compound & space group & case & functional & V/N [Å³/atom] & expt. \\
\hline
Fe1 Nb2 S6 & No. 8 & +1.6% axial strain in the [010] direction & HSE06+D3 & 18.2 & - \\
Ba1 Bi1 Cs1 Hg1 & No. 216 & - & r2SCAN & 41.6 & - \\
Br4 Na2 Zn1 & No. 65 & (001) biaxial strain, ε = +2% & r2SCAN & 28.6 & unstrained Br4 Na2 Zn1 (Pnma): volume 29.81 Å³/atom (diffraction) \\
AcFeO6I & P312 & - & SevenNet-0 (machine-learned potential) & 15.3 & - \\
ordered Mg$_{0.4}$Zn$_{0.6}$S$_{0.2}$Te$_{0.8}$ & No. 160 & - & r2SCAN & 28.6 & - \\
I3 Sb1 & No. 162 & - & rVV10 & 41.5 & I3 Sb1 (R-3): volume 42.20 Å³/atom (diffraction) \\
Hf6CoGa2 & P-62m & at 16 GPa & PBEsol & 16.7 & - \\
N5 Sr2 W2 & No. 12 & - & r2SCAN & 15.6 & - \\
Au1 Mn1 S4 Zr1 & No. 74 & - & PET-OMat-S (machine-learned potential) & 20.6 & - \\
ordered Sb$_2$Se$_{0.5}$Te$_{2.5}$ & No. 44 & pressurized to 4.5 GPa & r2SCAN-L & 28.7 & - \\
Au & Fm-3m & -2.4% uniaxial strain along [110] & PET-OMat-S (machine-learned potential) & 18.0 & unstrained Au (Fm-3m): volume 16.96 Å³/atom (diffraction) \\
Ge1 Hf3 Si2 Ta3 & No. 189 & - & PBEsol & 17.4 & - \\
PdGa & Pm-3m & - & PET-OMAD-S (machine-learned potential) & 14.4 & PdGa (P213): volume 14.68 Å³/atom (295 K, diffraction) \\
Nb2 S2 Se2 Te2 W1 & No. 156 & - & r2SCAN+rVV10 & 22.9 & - \\
Pb2ZnSnTe4 & P2/m & - & PBEsol & 30.0 & - \\
KCO$_2$H & No. 63 & - & r2SCAN & 13.6 & - \\
C1 La3 P1 & No. 63 & - & r2SCAN & 24.8 & - \\
Fe6InSi & R-3m & - & PET-OMat-S (machine-learned potential) & 12.2 & - \\
As1 Ca3 Hg2 P3 & No. 8 & - & BEEF-vdW & 23.7 & - \\
NbTa4PtAl2 & Pm & - & rVV10 & 17.3 & - \\
Co2 Ta1 & No. 227 & - & SevenNet-l3i5 (machine-learned potential) & 12.7 & volume 12.59 Å³/atom (diffraction) \\
FrNa2LiCu2P2 & C2/m & at 4 GPa & r2SCAN & 20.6 & - \\
FeCoPt6 & I4/mmm & - & PBEsol & 14.1 & - \\
Co1 Fe2 Sn1 & No. 216 & - & r2SCAN & 13.4 & - \\
Cs2 Pb1 S4 Zn2 & No. 12 & (001) biaxial strain, ε = +0.8% & PET-OMat-S (machine-learned potential) & 29.0 & - \\
Nb1 Pb2 S5 Se1 & No. 156 & - & r2SCAN+rVV10 & 23.2 & - \\
Cu3 S5 Se1 Y3 & No. 157 & - & r2SCAN & 20.7 & - \\
tetragonal MoB & - & - & PET-OMat-S (machine-learned potential) & 10.4 & volume 10.23 Å³/atom (diffraction) \\
Ag2 Cu3 Ni1 Sn2 & No. 6 & - & PET-OMat-S (machine-learned potential) & 15.8 & - \\
Al3 Co1 Hf1 Ni2 Zr2 & No. 38 & (001) biaxial strain, ε = +2% & SOGGA & 15.6 & - \\
ordered PbSn$_{0.5}$Si$_{0.5}$P$_2$ & No. 82 & - & rVV10+U & 25.9 & - \\
Ge1 Mg1 Pb2 Te4 & No. 65 & pressurized to 6 GPa & MACE-MPA-0 (machine-learned potential) & 28.3 & - \\